First-principles data

crystal	space group	system	method	remark	result	experimental value
HfGeO4	Pmn21, No. 31	-	HSE06@PBE	-	calculated lowest direct bandgap 3.546 eV	-
HFeSe2	Cmcm, No. 63	-	WC	doubtful: it includes the strain energy of another functional's geometry	formation energy -0.03 eV atom⁻¹	-
cubic SnK2Br6	Fm-3m, No. 225	-0.8% biaxial strain in the (001) plane	DFT (PBEsol)	-	CBM effective mass 0.28 m_e	-
InGa2Al2P5	R3m	+1.5% biaxial strain in the (11-20) plane	DFT (PBE)	-	volume 22.6 Å³/atom	-
Ti2CuAl3	Cm	-0.75% biaxial strain in the (010) plane	DFT (r2SCAN)	-	DOS near EF (about ±0.2 eV) 0.671 states/eV per atom; strain energy 1.041 meV atom⁻¹; mean in-plane stress σ∥ (positive = tensile) -1.421 GPa	-
SiO2	P6222	-1% biaxial strain in the (0001) plane	DFT (PBE)	-	strain energy 1.395 meV atom⁻¹; mean in-plane stress σ∥ (positive = tensile) -1.432 GPa	-
ordered Mg0.8Zn0.2O	I4/mmm, No. 139	-	DFT (r2SCAN)	-	CBM effective mass 0.37 m_e	-
cubic TaC	-	at 3 GPa	RPBE	-	volume 11.2 Å³/atom	TaC (Fm-3m) at ambient pressure: volume = 11.04 Å³/atom (diffraction)